* LiHfAu2 (Fm-3m), at 2 GPa: DFT (PBEsol) D(E) averaged from about 0.2 eV below to about 0.2 eV above E_F 0.541 states/eV per atom, average Fermi velocity 6.398 10⁵ m/s
* Ga2BAs3 (Imm2): GW (G₀W₀@PBE) theoretical lowest direct band-gap energy E_dir 1.265 eV
* Sn3Si4Ge7 (R3m), R3m order with 29% unlike pairs: DFT (PBEsol) average volume per atom 24.2 Å³/atom
* K₄ZnP₂ (R-3m): DFT (PBE) (remark: without LO-TO splitting) ω_max(Γ) 395 1/cm [lab value: highest zone-centre phonon = 415 cm⁻¹ (powder, far-infrared absorption)]
* Sc₃InN₄ (P4/mmm), [100] axis strained uniaxially by -1%: PET-MAD-S 1.6 (machine-learned potential) average volume per atom 11.6 Å³/atom
* Na₄PbCTe (R3m): DFT (PBE) heat of formation 0.08 eV per atom
* MgTa₂O₆ (P4₂/mnm): GLLB-SC CBM effective mass 1.96 mₑ
* Cs5ClBr4 (I4/m), +3% shear strain between [100] and [001]: PET-OMat-S (machine-learned potential) strain energy 0.471 meV per atom, τ_shear 0.102 GPa
* Al₃NPAs (P3m1), [0001] axis strained uniaxially by +1.2%: DFT (PBEsol) theoretical E_g 0.00 eV
* ferroelectric LiTaO₃, (0001)-plane biaxial strain: +1.5%: DFT (PBEsol) average volume per atom 10.7 Å³/atom [lab value: unstrained LiTaO3 (R3c): volume = 10.57 Å³/atom (293 K, diffraction)]
* RbGaCuP2 (P-4m2): DFT (PBE) (remark: doubtful: it includes the strain energy of another functional's geometry) heat of formation -0.17 eV per atom
* NbNO (I4₁md): DFT (PBE) hole effective mass (harmonic mean over directions) 0.500 mₑ
* Mo2SeTe3 (P3m1): HSE06@PBE theoretical lowest direct band-gap energy E_dir 1.446 eV
* VTi3Si2Ge2 (Pm), +2.4% biaxial strain in the (010) plane: vdW-DF-cx D(E) averaged from about 0.2 eV below to about 0.2 eV above E_F 0.544 states/eV per atom, strain energy 12.14 meV per atom, average in-plane stress (tensile positive) 5.231 GPa
* CaHI (P6₃/mmc): SCAN average volume per atom 22.3 Å³/atom [lab value: CaHI (P4/nmm): volume = 24.70 Å³/atom (diffraction)]
* monoclinic CoGe: DFT (PBEsol) (remark: doubtful: it includes the strain energy of another functional's geometry) heat of formation -0.22 eV per atom
* ScAlO₃ (C2/m): DFT (PBEsol) CBM effective mass 1.31 mₑ
* Ag3In4 (Amm2): DFT (PBEsol) D(E) averaged from about 0.2 eV below to about 0.2 eV above E_F 0.350 states/eV per atom
* Hg₇SeSTe₅ (Cm), (001)-plane biaxial strain: +1.5%: PET-OMAD-S (machine-learned potential) strain energy 3.137 meV per atom, average in-plane stress (tensile positive) 1.019 GPa
* ScInN2 (P3m1), -0.75% biaxial strain in the (0001) plane: DFT (PBEsol) average volume per atom 14.7 Å³/atom
* VTi₃Si₃Ge (Pm): PET-OMat-S (machine-learned potential) lowest optical-branch frequency at the BZ center (negative for an imaginary mode) 140.0 1/cm
* CrNbS₄ (P-6m2), under 8 GPa: rVV10 (remark: doubtful) relative change in volume ΔV/V_0 -10.82 %
* Na3As-type Li₃P, (11-20)-plane biaxial strain: +0.5%: MACE-MPA-0+D3(BJ) (machine-learned potential) strain energy 0.250 meV per atom, average in-plane stress (tensile positive) 0.570 GPa
* InTe (Fm-3m), under 1 GPa: DFT (r2SCAN) cell length a 6.188 Å, mass density 6.795 g/cm³, ⟨d_NN⟩ 3.094 Å, shortest bond length from Te to its first coordination sphere 3.094 Å, longest Te–X distance (X = first-shell neighbor) 3.094 Å, relative change in volume ΔV/V_0 -2.084 % [lab value: InTe (Fm-3m) at ambient pressure: a = 6.177 Å (298 K); InTe (tetragonal, I4/mcm) at ambient pressure: density = 6.29 g/cm³]
* SnSi₉ (I-4m2): DFT (PBE) c33 138.2 GPa, c44 65.19 GPa, hole effective mass (harmonic mean over directions) 0.207 mₑ
* NbMoN₂ (Pmma): DFT (PBEsol) D(E) averaged from about 0.4 eV below to about 0.4 eV above E_F 0.438 states/eV per atom
* Sr₂VSnS₆ (P-3m1), under 1.5 GPa: PET-OMat-S (machine-learned potential) average volume per atom 23.1 Å³/atom
* Ge₂CSe₆ (C222): r²SCAN+D3(BJ)-ATM (remark: doubtful: so small a gap may close between the k-points) theoretical E_g 0.07 eV
* InGaO₃ II: GW (G₀W₀@PBE) theoretical E_g 3.19 eV [lab value: InGaO3 (β-Ga2O3 type, C2/m): band gap = 3.3 eV (approximate)]
* TaS₂, 2D sheet: WC D(E) averaged from about 0.2 eV below to about 0.2 eV above E_F 0.495 states/eV per atom
* B20 MnSi, [111] axis strained uniaxially by +1.6%: DFT-LDA D(E) averaged from about 0.2 eV below to about 0.2 eV above E_F 0.928 states/eV per atom, spin polarisation near the Fermi level -9.84 %, largest local magnetic moment (spin contribution) 0.685 μB, strain energy 3.129 meV per atom, uniaxial normal stress (compression negative) 6.013 GPa [lab value: unstrained MnSi (cubic B20, P213): ordered moment = 0.4 μB (for Mn, 0 K)]
* TaHf2C2Si (P3m1): DFT-LDA (remark: doubtful: it includes the strain energy of another functional's geometry) heat of formation -0.88 eV per atom